Formula, Space group, System, Functional, Remark, Result, expt.
orthorhombic BiMn2O5, Pbam, -, PBE0, -, elastic constant C33 290 GPa; elastic constant C44 81.9 GPa; elastic constant C66 71.9 GPa, -
cubic PrRu4P12, Im-3, -, "PBEsol, at 300 K with vibrations, on the crystal relaxed again in that", -, volume 15.3 Å³/atom, -
trigonal Mn4Nb2O9, P-3c1, -, r²SCAN+U, in its own antiferromagnetic order, net moment 0.00 μB/atom, -
orthorhombic LuNi, Pnma, -, DFT-PBE, -, volume 18.9 Å³/atom, -
zircon-type DyVO4, -, -, BLYP, -, lattice constant a 7.256 Å; lattice constant c 6.374 Å, "a = 7.09, c = 6.27 Å (ZrSiO4 type)"
chalcostibite CuSbS2, Pnma, -, MS2, -, lattice constant a 6.046 Å; lattice constant b 3.797 Å; lattice constant c 14.251 Å, "a = 6.016, b = 3.797, c = 14.499 Å (diffraction, on the paper's own axes)"
hexagonal TaFe2, P63/mmc, -, HSE06+D3, -, net moment 1.62 μB/atom, -
Fe2Ge3, P-4c2, -, rVV10, -, spin moment of Fe 0.40 μB, -
kyawthuite (BiSbO4), -, -, vdW-DF-cx, -, volume 13.0 Å³/atom, "volume 12.86 Å³/atom (293 K, diffraction)"
wurtzite BeO, P63mc, on the r2SCAN+D4 structure, DFT (r2SCAN), -, electronic permittivity 2.95, electronic permittivity 2.93 (infrared Lorentz oscillator parameter)
tetragonal PdSe, P42/mbc, -, vdW-DF3-opt2, -, energy of formation -0.31 eV/atom, -
Cs2W3O9(TeO3), P63, -, B3LYP, -, calculated band gap 4.52 eV, -